{"formula": "orthorhombic GeC2O6", "sg": "C222", "xc": "MACE-MPA-0 (machine-learned potential)", "softest optical mode frequency at q = 0 (negative if unstable) [cm^-1]": -340.7}
{"formula": "cubic HgCsCl3", "sg": "Pm-3m", "case": "[110] axis strained uniaxially by -0.75%", "xc": "MACE-MPA-0 (machine-learned potential)", "softest optical mode frequency at q = 0 (negative if unstable) [cm^-1]": 36.23}
{"formula": "monoclinic La2GeSiO7", "sg": "Cm", "xc": "r²SCAN", "softest optical mode frequency at q = 0 (negative if unstable) [cm^-1]": 54.77, "average high-frequency dielectric constant": 3.267, "long-wavelength index of refraction (isotropic average)": 1.807}
{"formula": "rhombohedral SnSi7", "sg": "R3", "xc": "GFN1-xTB (tight binding)", "softest optical mode frequency at q = 0 (negative if unstable) [cm^-1]": 66.69}
{"formula": "orthorhombic InAl2N3", "sg": "Cmc21", "case": "+3% biaxial strain parallel to (001), zero out-of-plane strain", "xc": "GGA-PBE", "softest optical mode frequency at q = 0 (negative if unstable) [cm^-1]": 124.5}
{"formula": "trigonal Al2GaN3", "sg": "P-3m1", "xc": "GGA-PBEsol", "softest optical mode frequency at q = 0 (negative if unstable) [cm^-1]": 168.2, "average high-frequency dielectric constant": 5.905, "long-wavelength index of refraction (isotropic average)": 2.430, "optical birefringence (extraordinary minus ordinary)": 0.004, "observed": "Al2GaN3 (alloy, P63mc): refractive index 2.174 (film, in the basal plane, prism coupling at 632.8 nm)"}
{"formula": "tetragonal Si2CGe", "sg": "I-42d", "case": "+1.5% biaxial strain parallel to (100), zero out-of-plane strain", "xc": "PET-OMat-S (machine-learned potential)", "softest optical mode frequency at q = 0 (negative if unstable) [cm^-1]": 149.9}
{"formula": "monoclinic MoWN2", "sg": "C2/m", "xc": "PET-MAD-S 1.6 (machine-learned potential)", "softest optical mode frequency at q = 0 (negative if unstable) [cm^-1]": 103.8}
{"formula": "trigonal B2NP", "sg": "P3m1", "case": "[0001] axis strained uniaxially by +2%", "xc": "GFN1-xTB (tight binding)", "softest optical mode frequency at q = 0 (negative if unstable) [cm^-1]": 272.7}
{"formula": "hexagonal Ga2TeSe", "sg": "P63mc", "case": "biaxial ε_∥ = +1.5%, (0001) plane", "xc": "PET-MAD-S 1.6+D3(BJ) (machine-learned potential)", "softest optical mode frequency at q = 0 (negative if unstable) [cm^-1]": 18.22}
{"formula": "tetragonal SnPb3SeTe3", "sg": "P4/mmm", "xc": "PET-OMAD-S (machine-learned potential)", "softest optical mode frequency at q = 0 (negative if unstable) [cm^-1]": -28.31}
{"formula": "cubic Rh3ScC", "sg": "Pm-3m", "xc": "SevenNet-l3i5 (machine-learned potential)", "softest optical mode frequency at q = 0 (negative if unstable) [cm^-1]": 100.5}